hexagonal AlN2Y (P-6m2, No. 187) by DFT-LDA => enthalpy of formation -1.4 eV atom⁻¹
ZrGeSi4N8 (Pm), -2.4% biaxial strain in the (001) plane by GFN1-xTB (tight binding) (remark: doubtful) => conduction-band effective mass 3.37 m0
cubic AlLa2O6Ru (Fm-3m, No. 225) by r²SCAN => enthalpy of formation -2.9 eV atom⁻¹
AlInGa2O6 (R3) by GGA-PBEsol => conduction-band effective mass 0.24 m0
monoclinic S3TeZn4 (Cm, No. 8), -1% biaxial strain in the (001) plane by SevenNet-0 (machine-learned potential) => volume 22 Å³/atom
trigonal In3STe2 (P-3m1, No. 164) by MACE-MPA-0 (machine-learned potential) => elastic tensor component C44 20.03 GPa, VRH Poisson's ratio 0.284, speed of sound (longitudinal, polycrystalline) 2.932 km s⁻¹, transverse elastic wave velocity in the polycrystal 1.610 km s⁻¹, elastic-constant Debye temperature T_D 175.3 K
monoclinic O8Si3Ti (P2/m, No. 10) by MACE-MPA-0+D3(BJ) (machine-learned potential) => volume 9 Å³/atom
orthorhombic AgAlCu (Imm2, No. 44) by GGA-PBEsol => density of states within about 0.2 eV of the Fermi energy 0.233 states/eV per atom, Fermi-surface average of v_F 10.88 10⁵ m/s
cubic AgLi3 (Fm-3m, No. 225) by GGA-PBEsol => ρ_calc 3.259 g/cm^3, mean nearest-neighbor separation 2.772 Å, cell parameter a 6.401 Å, mean distance d_avg of the 8 nearest atoms from the Ag site 2.772 Å; vs observed: a = 6.515 Å (X-ray powder diffraction)
tetragonal BaO3Zr (I4/mcm, No. 140) by GGA-PBEsol => conduction-band effective mass 0.46 m0
trigonal CNbTa (P3m1, No. 156) by PET-OMAD-S (machine-learned potential) (remark: without LO-TO splitting) => top zone-centre optical mode 660 cm⁻¹
C14 Fe2Ta by GGA-PBE => volume 13 Å³/atom
CdZn3O2Te2 (P-4m2) by GGA-PBE => enthalpy of formation -0.7 eV atom⁻¹
wurtzite AlSb by GGA-PBE => ρ_calc 4.111 g/cm^3, mean nearest-neighbor separation 2.690 Å, cell parameter a 4.385 Å, cell parameter along the c axis 7.217 Å, mean distance d_avg of the 4 nearest atoms from the Al site 2.692 Å; vs observed: AlSb (zincblende, F-43m): density 4.22 g/cm³
WO3 (Pm-3m), +2.4% uniaxial strain along [111], other dimensions held by GGA-PBEsol => computed minimum direct band gap 1.515 eV; vs observed: unstrained WO3 (P21/c): smallest direct gap 3.5 eV (direct optical gap, photoelectrochemical)
cubic Co3NV (Pm-3m, No. 221), +1.5% biaxial strain in the (001) plane by GGA-PBE => ρ_calc 7.463 g/cm^3, mean nearest-neighbor separation 2.036 Å, min. N–1NN distance 1.857 Å, maximum first-shell bond length around nitrogen 1.903 Å, strain component in the direction normal to (001) -0.971 %
hexagonal BN2Sc (P-6m2, No. 187) by rev-vdW-DF2 => ρ_calc 3.174 g/cm^3, mean nearest-neighbor separation 1.857 Å, cell parameter a 3.217 Å, cell parameter along the c axis 4.891 Å, mean distance d_avg of the 3 nearest atoms from the Sc site 1.857 Å
ZnGeN2 (Pna21), on the lattice of ZnSiN2 by GGA-PBEsol => frequency of the lowest Γ-point optical mode (negative values denote imaginary frequencies) 119.9 cm⁻¹, average ε_∞ 5.612, isotropically averaged refractive index n(λ → ∞) 2.369; vs observed: ZnGeN2 (Pna21): refractive index 2.46 (film, at 632.8 nm, along c, ellipsometry)
rhombohedral Bi2CoGeO6 (R3, No. 146), -2.25% biaxial strain in the (0001) plane by r²SCAN => total magnetic moment per atom 0.3 μ_B/atom
rhombohedral Cd2LiPd2Y3 (R-3m, No. 166) by PET-OMat-S (machine-learned potential) (remark: without LO-TO splitting) => top zone-centre optical mode 349 cm⁻¹
wurtzite AlP (P63mc) by r²SCAN+D4 => conduction-band effective mass 0.32 m0
orthorhombic Hf2Ni3Si4 (Cmce, No. 64), +3% biaxial strain in the (001) plane by PET-MAD-S 1.6 (machine-learned potential) => volume 14 Å³/atom
orthorhombic AlInMgO4 (Imma, No. 74), -1% uniaxial strain along [001] by GGA-PBEsol => hole effective mass m_h* harmonically averaged over directions 1.370 m0, total energy per atom referenced to zero strain 0.560 meV/atom, uniaxial stress (tension positive) -1.487 GPa
Al2TeSe (R3m) by DFT-LDA => frequency of the lowest Γ-point optical mode (negative values denote imaginary frequencies) 54.16 cm⁻¹
rhombohedral Al2LaO6Y (R32, No. 155), +2.4% biaxial strain in the (0001) plane, other dimensions held by GGA-PBEsol => frequency of the lowest Γ-point optical mode (negative values denote imaginary frequencies) -79.15 cm⁻¹, average ε_∞ 4.507, isotropically averaged refractive index n(λ → ∞) 2.123, n_e − n_o -0.045
Zr3HfO8 (Pmm2) by DFT-LDA => enthalpy of formation -3.9 eV atom⁻¹
Ta6PtAl (Pm-3) by MACE-MPA-0 (machine-learned potential) (remark: without LO-TO splitting) => top zone-centre optical mode 167 cm⁻¹
tetragonal GaIn3N6Sc2 (P4mm, No. 99) by GGA-PBE => cell parameter a 3.249 Å, cell parameter along the c axis 13.76 Å, ρ_calc 6.724 g/cm^3, mean nearest-neighbor separation 2.214 Å, min. Sc–1NN distance 2.110 Å, maximum first-shell bond length around scandium 2.388 Å
PbTaO3 (Pm-3m), at 20 GPa by r²SCAN => cell parameter a 3.945 Å, ρ_calc 11.79 g/cm^3, mean nearest-neighbor separation 2.136 Å, mean distance d_avg of the 6 nearest atoms from the Ta site 1.973 Å
hexagonal close-packed Zn, +2% uniaxial strain along [0001] by r²SCAN (remark: doubtful) => Fermi-surface average of v_F 14.98 10⁵ m/s, total energy per atom referenced to zero strain 2.550 meV/atom
trigonal HgS2Zn (P3m1, No. 156), -1% uniaxial strain along [11-20] by GGA-PBE => average lateral strain 0.319 %
orthorhombic CuO4ScSi (I212121, No. 24), at 3 GPa by TPSS => conduction-band effective mass 0.58 m0